First-principles data

1. anatase TiO2: DFT (PBE) theoretical band gap 2.1 eV; vs experiment: band gap 3.2 eV (anatase, bulk value)
2. WSiC2 in I-42d: PET-OMAD-S (machine-learned potential) volume 12 Å³/atom
3. In2GaAlAs4 in P-4m2: DFT (PBEsol) (remark: doubtful: the gap is so narrow that the bands may be inverted) hole mass (harmonic mean over directions) 0.051 m_e
4. NaLiBi2Te4 in I-4m2, periodic 1/1 multilayer: PET-OMat-S (machine-learned potential) formation energy -0.5 eV/atom
5. MnCdPI in P3m1: r2SCAN+rVV10 net magnetic moment 1.1 μB/atom
6. NbSSe in Cm: PBE+D3(BJ) formation energy -1.0 eV/atom
7. In2Al2SbAs2P in Pmm2, periodic 2/2 multilayer: DFT (PBE) mean distance from P to its 4 nearest neighbours 2.528 Å
8. BP, isolated sheet, bilayer, parallel stacking, B above a hollow site: r2SCAN+rVV10 (remark: doubtful) electron affinity 4.2 eV
9. Y2Fe2CuNi6Pt in P-6m2, periodic 1/1 multilayer: MACE-MPA-0 (machine-learned potential) bulk modulus 153 GPa
10. Sb2SeTe2, sheet, two layers, parallel, Se over a deeper Te: DFT (LDA) (remark: doubtful) electron affinity 4.2 eV
11. WSSe, sheet, two layers, turned 180°, Se over W: PBE+D3(BJ) (remark: doubtful) ionization energy 5.7 eV
12. MoTeSe in R3m: LAK mean electron effective mass 0.50 m_e
13. GeSb2Te4, isolated sheet: rev-vdW-DF2 (remark: doubtful) ionization energy 4.7 eV
14. HfZrSnSiO8 in Pmm2, periodic 2/2 multilayer: DFT (r2SCAN) mean electron effective mass 0.66 m_e
15. Mn2Al2SiGe in P4/nmm, periodic 2/2 multilayer: DFT (PBEsol) density of states within about 0.4 eV of the Fermi level 0.523 states/eV per atom, spin polarisation near the Fermi level -36.54 %, largest spin moment on one atom 1.904 μB
16. BaAgBi in P6_3/mmc: DFT (PBE) volume 35 Å³/atom; vs experiment: volume 32.39 Å³/atom (diffraction)